PBE+D3(BJ) predicts that In2TeS in No. 8 has a V/N of 30.6 Å³ per atom.
PET-OMat-S (machine-learned potential) predicts that Mg3AlCd3 in No. 8 has a polycrystalline shear modulus in the Voigt-Reuss-Hill approximation of 13.21 GPa, a Hill Young's modulus EH of 35.81 GPa and a highest Γ-point phonon frequency of the simulation cell of 240.6 cm-1.
SCAN gives alpha-Mg3Bi2 (11-20) (thickness t = 4.7 Å) an ionization potential (IP) of 4.70 eV.
HSE03 predicts that a sheet of Sn2Pt2S3Se5 has a calculated electronic band gap of 2.02 eV.
LDA predicts that a sheet of 1T-PtSe2 in P-3m1 (2 layers) has a cleavage energy of 0.44 J m⁻².
LDA predicts that Al10InGaN12 in No. 12 (remark: doubtful) has an electron effective mass of 0.40 m_e.
PBE predicts that TiMoC2 (10-10) in No. 166 (thickness t = 5.3 Å) has a surface energy of 3.08 J m⁻².
LDA gives WSiC2 (11-20) in No. 186 (thickness t = 7.8 Å) (remark: doubtful: it includes the strain energy of another functional's geometry) a surface energy of 2.38 J m⁻².
PBE predicts that Sc5Ga3O12 in R3 has a ρ of 4.639 g cm⁻³, an avg. NN distance rNN of 1.999 angstrom, a length of lattice vector a of 5.253 angstrom, a c of 28.12 angstrom, a mean bond length at the Sc site for 6-fold coordination of 2.132 angstrom and a mean bond length at the Ga site for 6-fold coordination of 2.057 angstrom.
LDA gives Pt2InAs in Pmn21 a length of lattice vector a of 3.696 angstrom, a length of lattice vector b of 6.235 angstrom, a c of 6.060 angstrom, a ρ of 13.79 g cm⁻³, an avg. NN distance rNN of 2.558 angstrom and a shortest interatomic distance of 2.505 angstrom.
PBE predicts that a sheet of Bi2Te2S has an electron affinity χ of 4.55 eV.
PET-OMAD-S+D3(BJ) (machine-learned potential) predicts that the (010) surface of LiInSe2 in Pna21 (8.6 Å film) has a surface energy of 0.62 J m⁻².
HSE06 gives Sn substituting for Al in GaAlB3N5 in R3m (1 in 4) (remark: doubtful) a total spin magnetic moment of the cell of 1 μB.
PET-MAD-S 1.6 (machine-learned potential) gives rock-salt ZrN a V/N of 12.2 Å³ per atom. In experiments on it, the volume is 11.99 Å³/atom (diffraction).
PBEsol predicts that the point defect Pb_Li (site 1 of 2) in Li2TaNbO6 in No. 146 (substituted fraction x = 1/8) has a length of lattice vector a of 5.287 angstrom, a c of 13.76 angstrom, a mean dopant-site bond length (CN = 6) of 2.505 angstrom and a relative change in mean atomic volume of 5.624 %.
PBEsol gives the point defect Zr_i^{×} in C16 Zr2Fe (Zr-rich environment, 24 atoms per supercell) an energy of formation of 3.56 eV.
MACE-MPA-0 (machine-learned potential) gives ScInAl2O6 in No. 146 a second-order elastic constant C44 of 86.52 GPa, a highest Γ-point phonon frequency of the simulation cell of 667.9 cm-1, a Poisson's ratio (Voigt–Reuss–Hill average) of 0.294, a speed of sound (longitudinal, polycrystalline) of 7.973 km/s, a transverse acoustic velocity vT in polycrystalline form of 4.306 km/s and an elastic Debye temperature θD of 652.5 K.
rev-vdW-DF2 predicts that δ1-MoN has a DOS near EF (about ±0.2 eV) of 0.560 states/eV per atom and a Fermi-surface average of vF of 6.167 10⁵ m/s.
r²SCAN gives the (110) surface of Fe3Sn in Fm-3m (8.4 Å film) a work function φ of 4.59 eV.
PBEsol predicts that SrAlGe (11-20) in No. 187 (thickness t = 12.9 Å) has a calculated electronic band gap of 0.00 eV. As measured, bulk SrAlGe (P-6m2) has a band gap of 0 eV (a metal, no gap).
PBEsol gives In2ClI in No. 12 an incompressibility of 20 GPa.
PBE gives Li2PdAl (1 1 0) in No. 216 (thickness t = 10.8 Å) a work function φ of 3.78 eV.
LDA predicts that the point defect Vac_Al^{×} in Ti4InAlC2 in No. 187 (32-atom supercell at -1.5% (0001) epitaxial strain) has a DOS near EF (about ±0.4 eV) of 0.519 states/eV per atom.
PBEsol gives HfZr3O8 in No. 121 (remark: doubtful) a reciprocal of the direction-averaged inverse hole effective mass of 1.545 m_e.